Computed values

formula  symmetry  case  method  remark  result  measured
Ti₄GeC₂P  No. 187  neutral C self-interstitial, supercell size: 32 atoms, reference: pure elements  vdW-DF3-opt2  doubtful: it includes the strain energy of another functional's geometry  ΔEf 2.0 eV  -
Ca3Cu4Ga4  I-43m  (001) surface, 11.1 Å film  HISS  -  density of electronic states g(E) within roughly 0.2 eV on either side of the Fermi level 0.492 states/eV per atom  -
BiIrTh  No. 216  -  PBEsol  -  average volume per atom 26 Å^3/atom  -
Rb2TlP  Amm2  -  M06  -  theoretical band gap Eg 1.2 eV  -
Ni₂Co₃Fe  No. 156  (112̄0)-oriented surface, thickness t = 4.9 Å  PBEsol+DMFT  -  maximum PM-phase persistent d-shell moment 2.657 μ_B; largest instantaneous d-shell moment m_inst 2.848 μ_B  -
Hf8C2N3  C2/m  -  LDA  -  density of electronic states g(E) within roughly 0.4 eV on either side of the Fermi level 0.450 states/eV per atom  -
Sc2PBi  P63/mmc  Sn substituting for Bi, 1 in 8  vdW-DF2  doubtful: it includes the strain energy of another functional's geometry  substitutional energy 0.4 eV  -
InN (indium nitride)  No. 216  Na dopant on an In site, 1-in-16 replacement  PBEsol  doubtful: the moment doesn't fit the electron count, so bands are partly filled on this k-mesh  total spin moment per cell 1.859 μ_B; maximum spin magnetic moment on a single atom 0.276 μ_B  -
SbGaSe₂Te  No. 6  2D form, 1 monolayer  r2SCAN+D3(BJ)  -  cleaving energy 0.3 J m⁻²  -
BiHgAs  No. 156  neutral Hg vacancy, 27-atom host supercell  r2SCAN+SOC  -  density of electronic states g(E) within roughly 0.4 eV on either side of the Fermi level 0.253 states/eV per atom  -
Ga₃Al₂InSe₅S  No. 8  -  mBJ  doubtful  average electron effective mass 0.47 m0  -
Al₅Ni₄Co₃Ti₂  No. 99  -  r2SCAN+SOC  -  density of electronic states g(E) within roughly 0.4 eV on either side of the Fermi level 0.648 states/eV per atom  -
ZrIrGa2  Cmcm  (110) surface, 7.7 Å film  N12  doubtful: it includes the strain energy of another functional's geometry  surface energy γ 2.3 J m⁻²  -
Sn₂Ge₄SeTe₅  No. 6  neutral Te vacancy (site 5 of 5), supercell size: 48 atoms, reference: pure elements  PET-OMAD-S (machine-learned potential)  -  ΔEf 1.5 eV  -
ScTi3  Pmmn  (001) surface, 5.2 Å film  r²SCAN  -  density of electronic states g(E) within roughly 0.2 eV on either side of the Fermi level 1.899 states/eV per atom  -
SnNi₃  No. 194  (101̄0)-oriented surface, thickness t = 13.6 Å  HSE06  -  theoretical band gap Eg 0.0 eV  bulk SnNi3 (P63/mmc): band gap 0 eV (metallic, no gap)